Computed values

| compound | space group | case | theory | remark | result | experiment |
|---|---|---|---|---|---|---|
| Zn2CuTa3 | No. 123 | - | DFT (r2SCAN) | - | DOS near E_F (about ±0.2 eV) 0.488 states/eV per atom | - |
| GaNi2Co | No. 123 | - | WC | - | DOS near E_F (about ±0.2 eV) 1.168 states/eV per atom; ⟨v_F⟩ 1.903 10⁵ m/s; near-E_F spin polarization -76.08 %; largest local spin magnetic moment μ_spin 1.335 μ_B | - |
| GaIn3As4 | P2/m | at 1.5 GPa | r2SCAN+SOC | - | calculated band gap 0.00 eV | In0.75Ga0.25As (alloy, F-43m) at ambient pressure: band gap 0.57 eV (12 K, band-to-band photoluminescence peak) |
| SnSiO4 | I-4 | - | hybrid DFT (HSE06) | - | cell volume per atom 18.4 Å^3/atom | - |
| Zr3C | Immm | - | DFT-PBEsol | - | lowest ω_opt(Γ) (< 0 if imaginary) 143.0 cm^-1 | - |
| HfLi2Na2O4 | No. 12 | - | DFT-PBEsol | doubtful | directional harmonic mean hole mass ⟨1/m_h*⟩⁻¹ 1.345 m_0 | - |
| ZrSiNbN3 | P3m1 | - | HSE12s | - | DOS near E_F (about ±0.2 eV) 0.235 states/eV per atom | - |
| Zn3Cd2MgS6 | No. 25 | - | DFT-PBEsol | - | directional harmonic mean hole mass ⟨1/m_h*⟩⁻¹ 0.441 m_0; Voigt–Reuss–Hill shear modulus 24.16 GPa; VRH-averaged elastic modulus E 64.88 GPa; Voigt-Reuss-Hill Poisson ratio ν_VRH 0.342; polycrystalline longitudinal sound velocity 4.954 km s⁻¹ | - |
| Cu2Au3Zr3 | No. 189 | - | DFT (r2SCAN) | - | lowest ω_opt(Γ) (< 0 if imaginary) 73.32 cm^-1 | - |
| In7As2Sb5 | R3m | - | DFT-PBEsol | - | C44 18.99 GPa; Voigt-Reuss-Hill Poisson ratio ν_VRH 0.301; empirical Vickers hardness estimate 3.143 GPa; polycrystalline longitudinal sound velocity 3.597 km s⁻¹; v_t (polycrystal) 1.919 km s⁻¹; Debye temperature Θ_D from the average sound velocity 199.4 K | - |
| CoNiFe | Imm2 | - | DFT-PBEsol | - | lowest ω_opt(Γ) (< 0 if imaginary) 153.8 cm^-1 | - |
| SnSe2 | I4/mcm | - | DFT-PBEsol | without LO-TO splitting | highest-frequency Γ mode without LO–TO splitting 247 cm^-1 | - |